Compound  Symmetry  System  Functional  Remark  net magnetization [μ_B/atom]  measured
orthorhombic Cu$_2$FeGeSe$_4$  Pmn2$_1$, orthorhombic  -  HSE06  not the ground state  0.5  -
rhombohedral KErO$_2$  R$\bar{3}$m, rhombohedral  -  HSE06  -  0.8  -
tetragonal V$_2$FePd$_5$  P$\bar{4}$m2, tetragonal  same cell size and shape as V$_2$FeCu$_5$  PBEsol  doubtful  0.0  -
tetragonal Np$_2$S$_5$  P4$_2$/nmc, tetragonal  -  rVV10  doubtful: the k-mesh, or the interpolation on it, may be too coarse  0.9  -
rhombohedral CoRhCl$_6$  R$\bar{3}$, rhombohedral  -  PBEsol  -  0.5  -
inverse Heusler Fe$_2$CoGe  -  -  WC  -  1.3  saturation moment per atom = 1.25 μB (polycrystal, 5 K, SQUID magnetometry at 5 T)
trigonal Sr$_3$NiNb$_2$O$_9$  P$\bar{3}$m1, trigonal  -  HSE03  -  0.1  -
NiIn2SnO6  R3  -  MS1  -  0.2  -
tetragonal Cr$_3$Al$_4$  I4/mmm, tetragonal  -  SCAN  -  0.3  -
fct PtFe  -  (001)-plane biaxial strain: -0.8%  optB88-vdW  not the ground state  0.0  unstrained PtFe (P4/mmm): net moment = 1.7 μB/atom
tetragonal Ti$_5$Co$_4$Al  P4/mmm, tetragonal  -3% biaxial (110) strain at constant perpendicular cell length  PBEsol  doubtful  0.2  -
rhombohedral FeBr$_3$  R$\bar{3}$, rhombohedral  1 GPa  LAK  -  0.0  -